Calculated properties

## LaAgTi2O6 [R32, No. 155]
r²SCAN results
volume: 12 Å³ per atom

## V19Te16 [Pm]
r2SCAN+rVV10 results
volume: 22 Å³ per atom

## RbNb3Mo2O14 [Imm2, No. 44]
HSE results
volume: 14 Å³ per atom

## Ti5W4Al2B4C5 [P63/mmc, No. 194]
GGA-PBEsol results
volume: 11 Å³ per atom

## Pt2Se3S [P-3m1, No. 164]
r2SCAN+rVV10 results
volume: 21 Å³ per atom

## GaSi3O3N3 [P-6m2, No. 187]
r²SCAN results
volume: 15 Å³ per atom

## Li2Hf3N4 [P63mc]
r²SCAN results
volume: 11 Å³ per atom

## Gd7Rh17 [P-43m, No. 215]
r²SCAN results
volume: 17 Å³ per atom

## ErScNi [I41/amd, No. 141]
r²SCAN results
volume: 20 Å³ per atom

## Sr2MgCdSb2Te [R3m, No. 160]
r2SCAN+rVV10 results
volume: 32 Å³ per atom

## Pt3Ru2IrO12 [Cmmm, No. 65]
r²SCAN results
volume: 11 Å³ per atom

## HgZn3 [P63/mmc, No. 194]
r²SCAN results
volume: 17 Å³ per atom

## tantala [C2, No. 5]
r2SCAN+rVV10 results
volume: 11 Å³ per atom
experimental value: Ta2O5 (Pmmm): volume = 12.73 Å³/atom (diffraction)

## Ni5SiTe2 [I4/mmm, No. 139]
r²SCAN results
volume: 16 Å³ per atom

## Li3V(SO4)3 [P-1, No. 2]
r²SCAN results
volume: 12 Å³ per atom

## Ba2SrTi2O7 [I4/mmm, No. 139]
r2SCAN+rVV10 results
volume: 14 Å³ per atom

## alpha-lead(IV) oxide
HSE results
volume: 14 Å³ per atom
experimental value: volume = 13.49 Å³/atom (diffraction)

## TaTcC2 [Imm2, No. 44]
r²SCAN results
volume: 11 Å³ per atom

## ScZr2CN2 [P-3m1, No. 164]
r²SCAN results
volume: 12 Å³ per atom

## NbSi2 [Cmcm]
r²SCAN results
volume: 15 Å³ per atom
experimental value: NbSi2 (P6222): volume = 14.60 Å³/atom (diffraction)

## GaTi36O18 [P-3m1, No. 164]
r²SCAN results
volume: 12 Å³ per atom

## CsKAgNbS4 [Fdd2, No. 43]
r2SCAN+rVV10 results
volume: 30 Å³ per atom

## K7Na [Fm-3m, No. 225]
r²SCAN results
volume: 71 Å³ per atom

## HgBeF4 [Ama2, No. 40]
r²SCAN results
volume: 12 Å³ per atom

## Mg5Tc2N8 [Pm, No. 6]
r²SCAN results
volume: 14 Å³ per atom

## K2LiGdH6 [Fm-3m, No. 225]
r2SCAN+rVV10 results
volume: 16 Å³ per atom

## Cu16CdBe7SnSi7Te32 [Cm, No. 8]
HSEsol results
volume: 25 Å³ per atom

## CaRhO3 [P21/m, No. 11]
r²SCAN results
volume: 11 Å³ per atom

## Co6O7(OH)5 [P1, No. 1]
r2SCAN+U results
volume: 7 Å³ per atom

## Gd6Al9SiO23N [C2]
r²SCAN results
volume: 11 Å³ per atom

## MnIn23As8Se23Br [Cm, No. 8]
r2SCAN+rVV10 results
volume: 29 Å³ per atom

## B4As3P [Pmc21, No. 26]
r²SCAN results
volume: 13 Å³ per atom